Simulation summary

Compound; Space group; System; Theory; Remark; Result; measured
cubic barium titanium tantalum oxide (Ba2TiTaO6); Fm-3m; -; MACE-MPA-0 (machine-learned potential); -; "G_VRH 86.86 GPa; Hill-averaged Young's modulus 219.2 GPa; c11 261.1 GPa; c12 99.72 GPa; c44 91.24 GPa; ν_H 0.262"; -
rock-salt niobium monocarbide; Fm-3m; -1% (110) biaxial strain; r2SCAN; -; mean atomic volume 11.1 A^3/atom; unstrained NbC (Fm-3m): volume = 11.16 Å³/atom (diffraction)
Ti2Ru3In; P4/mmm; -; r2SCAN; -; c-axis resistivity scaling figure of merit (ρ_0λ) 12.38 10⁻¹⁶ Ω m²; -
tetragonal Co-Pt-Sn compound CoPt2Sn; P4/mmm; using the RhPt2Sn cell parameters; MVS; -; net spin moment 0.48 μB per atom; -
orthorhombic Sc-Zr-In compound Sc2ZrIn; Pmmm; -; WC; doubtful: the average over energy may be far from the value at the Fermi level itself, and can even change the other way; electronic DOS in a window of about ±0.2 eV centered on the Fermi energy 1.144 states/eV per atom; -
cubic manganese iron silicide (MnFe2Si); Fm-3m; uniaxial [001] strain of +1.5%; r2SCAN+SOC; -; "electronic DOS in a window of about ±0.2 eV centered on the Fermi energy 0.799 states/eV per atom; largest local magnetic moment (spin contribution) 2.810 μB; largest magnitude of the atomic orbital moment μ_L 0.017 μB"; -
orthorhombic Co-Pt compound Co5Pt; Cmmm; -; LDA; -; net spin moment 1.38 μB per atom; -
trigonal zirconium tungstate; P-3m1; -; r2SCAN+D3(BJ); without LO-TO splitting; top zone-centre optical mode 1052 cm⁻¹; ZrW2O8 (P213): highest zone-centre phonon = 1030 cm⁻¹ (powder, 298 K, Raman)
monoclinic Al1 As2 Ga2 In1 Sb2; Cm; uniaxial [001] strain of -3%; PBE0+SOC; without LO-TO splitting; top zone-centre optical mode 354 cm⁻¹; -
tetragonal indium phosphide; P42/mnm; -; PBEsol; -; calculated energy gap 0.71 eV; InP (phase not stated): band gap = 1.35 eV (direct, approximate)
tetragonal Mg-Ag-Cu compound Mg4AgCu; I422; -; r2SCAN; -; mean atomic volume 19.1 A^3/atom; -
tetragonal Br1 Cl5 Mn1 Rb2; I4mm; -; HSE06; without LO-TO splitting; top zone-centre optical mode 352 cm⁻¹; -
hexagonal F2 I1 Na1; P63/mmc; -; r2SCAN; -; electron effective mass m* 0.71 m₀; -
rhombohedral Ca-Pd-Ag-Zn compound CaPdAgZn; R3m; -; SOGGA; -; formation energy per atom -0.34 eV atom⁻¹; -
Pd2AsTe; P-6m2; -; SCAN; -; formation energy per atom -0.36 eV atom⁻¹; -
tetragonal platinum palladium silver silicide (PtPdAgSi); P4mm; -; PBEsol; -; ρ(300 K) 8.5 μΩ·cm; -
orthorhombic potassium sodium phosphide (KNa2P); Pmmn; -; HSE03; -; electron effective mass m* 0.14 m₀; -
rhombohedral Bi1 O6 Sb1 Sr2; R-3; 4 GPa; r2SCAN+SOC; -; calculated energy gap 2.55 eV; -
A15 Nb3Au; -; +1.5% (111) biaxial strain; r2SCAN; -; lowest optical phonon frequency at Γ (imaginary shown as negative) 75.57 cm⁻¹; -
trigonal scandium carbide (Sc3C2); P-3m1; -; PET-MAD-S 1.6 (machine-learned potential); doubtful: it relaxed to a cell whose proportions differ from the given one's by over 8%; mean atomic volume 15.5 A^3/atom; -
Cs2KNaOI2; Immm; +2.4% biaxial strain in the (001) plane, other dimensions held; HSE06; -; calculated energy gap 2.66 eV; -
monoclinic sodium indium gallium chloride (NaIn2GaCl4); P2/m; -; PBEsol; -; "G_VRH 7.66 GPa; Hill-averaged Young's modulus 20.75 GPa; ν_H 0.354; v_L (polycrystal) 3.099 km/s; speed of sound (shear waves, polycrystal) 1.472 km/s"; -
triclinic Br2 Cl1 Sc1; P1; -; HSE06+D3; -; calculated energy gap 4.54 eV; -
Ba4HfSnO8; Cmmm; -; mBEEF; -; hole effective mass (harmonic mean over directions) 2.089 m₀; -